Simulation summary

hexagonal EuAu5 in P6/mmm, No. 191 by DFT (PBE) => maximum atomic magnetic moment μ_max 6.80 Bohr magnetons, saturation magnetisation μ_0M_s 0.63 T, spin polarization ratio at the Fermi energy (absolute value) 37 %, energy of the lowest non-ferromagnetic order relative to the ferromagnetic state 5 meV per magnetic atom; vs experiment: ordered moment = 7 μB (single crystal, for Eu, 2 K, saturation magnetisation), saturation moment per atom = 1.167 μB (single crystal, 2 K, saturation magnetisation)
Be2MnO3 in Cc, double counting: following, kelvin: 600 by PBEsol+DMFT at 600 K => spectral weight on magnetic ions normalised to the total at the poorer edge of the DMFT energy gap, assigned 0 if there is no gap or a broad band sets it 66 %
La2CuRhO6 in P21/c by DFT (r2SCAN) => magnetic moment per atom 0.20 μ_B/atom
monoclinic Gd4N3Br3 in C2/m, No. 12 by r²SCAN+rVV10 => ΔEf -1.86 eV/atom